DFT results

According to MACE-MPA-0 (machine-learned potential), rhombohedral ScMg3AlO6 (R3m) has a bulk modulus of 145 GPa.
According to r2SCAN meta-GGA, HfTi3Ge4 (Pmmm) (+3.38% shear strain between [100] and [010]) has an average nearest-neighbor distance of 2.632 angstrom, a shortest bond length from Ti to its first coordination sphere of 2.598 angstrom and a longest Ti bond length in the first coordination shell of 3.084 angstrom.
According to GGA-PBEsol, Ca2Ag (P-62m) has a ΔH_f of -0.22 eV per atom.
According to r2SCAN meta-GGA, monoclinic Cd7S2Se2Te3 (C2/m) has a Cd-site bond length averaged over the 6 nearest neighbours of 2.909 angstrom.
According to GW (G₀W₀@HSE06), triclinic C3H5NTe2 (P-1) (P = 1 GPa) has a computed E_gap of 3.70 eV.
At the GGA-PBEsol level, tetragonal Y2Pt2In (P4/mbm) (biaxially strained by +3% in the (001) plane, cell otherwise fixed) (remark: doubtful) shows a density of states within about 0.2 eV of the Fermi energy of 0.514 states/eV per atom.
According to r2SCAN meta-GGA, trigonal BaBe2CdB2O6F2 (P-3) has a computed E_gap of 5.09 eV.
According to HSE06 hybrid DFT, Y2AuPd3 (P4mm) (+1% uniaxial strain along [100]) has a cell volume per atom of 19.7 Å³/atom.
According to WC, tetragonal Cu2CoAl4 (P4/mmm) has a density of states within about 0.2 eV of the Fermi energy of 0.412 states/eV per atom.
At the HSE06 hybrid DFT level, wurtzstannite CZGS shows an electron effective mass m* of 0.22 m0.
At the GGA-PBEsol level, rhombohedral In2Ga2Al3Sb7 (R3m) shows a reflectivity at 589 nm of 42.67 %, a n at 589 nm of 4.122, an imaginary part of the refractive index at 589 nm of 1.589, a n at 193 nm of 0.709 and an imaginary part of the refractive index at 193 nm of 2.107.
At the PET-OMAD-S+D3(BJ) (machine-learned potential) level, trigonal bismuth(III) telluride (P-3m1) (+1% (0001) biaxial strain) shows an energy difference ΔE with respect to the unstrained lattice of 1.193 meV/atom and an average in-plane stress (tensile positive) of 0.552 GPa.
At the DFT-LDA level, SnS (P21/m) shows a modulus of rigidity (Hill average) of 20.74 GPa, a VRH-averaged elastic modulus E of 54.91 GPa and a ν_VRH of 0.324. In experiments on SnS (Pnma), the shear modulus is 23.1 GPa (at room temperature, from the speeds of sound, on a sintered polycrystal), the Young's modulus is 39.6 GPa (ultrasonic pulse echo) and the Poisson's ratio is 0.251 (polycrystal, 97% dense, ultrasonic longitudinal and transverse speeds).
According to GW (G₀W₀@HSE06), urea (CH4N2O) (P-421m) (at 6 GPa) has a computed E_gap of 8.45 eV. Experiment gives CH4N2O (P-421m) at ambient pressure an optical gap of 6.18 eV (optical data).
At the r2SCAN meta-GGA level, NaAlSnPbO6 (R3) shows a ΔH_f of -1.98 eV per atom.
According to r2SCAN meta-GGA, Tl6OSe2 (P-3m1) has a cell volume per atom of 28.3 Å³/atom.